DFT results

r²SCAN gives the lanthanum thorium tungsten boride LaThW2B8 (space group Amm2, no. 38) (under biaxial strain of +1.5% in the (001) plane) a DOS within ~0.4 eV of EF of 0.249 states/eV per atom, a total energy per atom referenced to zero strain of 7.590 meV atom⁻¹ and a ⟨σ∥⟩ (tension positive) of 6.711 GPa. rigid-ion Morse (force field) gives the aluminum oxide Al2O3 (space group R-3, no. 148) a ΔE relative to R-3c of 111.0 meV atom⁻¹. PBE0 gives KIF2 (space group R-3m, no. 166) a calculated Eg of 4.80 eV. r²SCAN gives the iron oxide FeO (space group Fm-3m, no. 225) ([111] axis strained uniaxially by +4.5%) a DOS within ~0.2 eV of EF of 0.616 states/eV per atom, an average Fermi velocity of 3.038 10⁵ m/s, a spin polarization around the Fermi energy of -99.97 % and a maximum local spin moment of 3.676 Bohr magnetons. Experiment gives FeO (Fm-3m) an ordered moment of 4.03 μB (for Fe, for the composition Fe₀.₉₉O, at 8 K, by neutron diffraction, on a powder). PBE gives the yttrium scandium tantalum oxide Y5ScTa2O14 (space group C2/m, no. 12) a hole effective mass mh* harmonically averaged over directions of 2.405 mₑ. GFN1-xTB (tight binding) predicts that W3TiS3Se5 (space group P3m1, no. 156) has a DOS within ~0.4 eV of EF of 0.310 states/eV per atom, a Voigt–Reuss–Hill shear modulus of 25.89 GPa, an E_Hill of 67.26 GPa, an elastic tensor component C11 of 167.2 GPa, an elastic tensor component C12 of 31.16 GPa and an elastic tensor component C13 of 14.77 GPa. WC gives the zirconium hafnium oxide ZrHfO4 (space group P-4m2, no. 115) (under biaxial strain of +1% in the (001) plane) a calculated Eg of 4.02 eV. PET-OMAD-S (machine-learned potential) gives SiC (space group P63/mmc) an average volume per atom of 8.3 Å³ per atom. When SiC (R3m) is measured, the volume is 10.33 Å³/atom (diffraction). PBEsol gives L12 LuAl3 a lowest Γ-point phonon frequency excluding acoustic modes (imaginary reported as negative) of 184.0 cm⁻¹. PBE predicts that marcasite-type RuSb2 (space group Pnnm) (-0.75% biaxial strain in the (100) plane) (remark: without LO-TO splitting) has a highest Γ-point phonon frequency of 237 cm⁻¹. r²SCAN+D4 predicts that In3Ga2P3As2 (space group R3m, no. 160) (under an applied pressure of 4 GPa) has an average volume per atom of 23.1 Å³ per atom. GW (G0W0@PBE) predicts that Li2TaNbO6 (space group R3) has a calculated direct band gap of 5.054 eV. PBEsol predicts that Pb2CGe (space group Cm) (-3% biaxial strain in the (100) plane) has a longest C bond length in the first coordination shell of 2.333 Å and a lattice strain perpendicular to the (100) planes of 2.531 %. PBEsol predicts that Ti2NbN3 (space group I4/mmm) (+2.4% biaxial strain in the (001) plane) has an average volume per atom of 10.1 Å³ per atom. LDA predicts that litharge (PbO) (remark: without LO-TO splitting) has a highest Γ-point phonon frequency of 418 cm⁻¹. PBEsol gives Hg2Mg2S3Se (space group P3m1, no. 156) an elastic tensor component C44 of 13.78 GPa, a Hill-averaged Poisson ratio of 0.372, a polycrystalline longitudinal sound velocity of 3.821 km s⁻¹, a polycrystalline transverse sound velocity of 1.726 km s⁻¹ and a Debye characteristic temperature from elastic data of 198.6 K.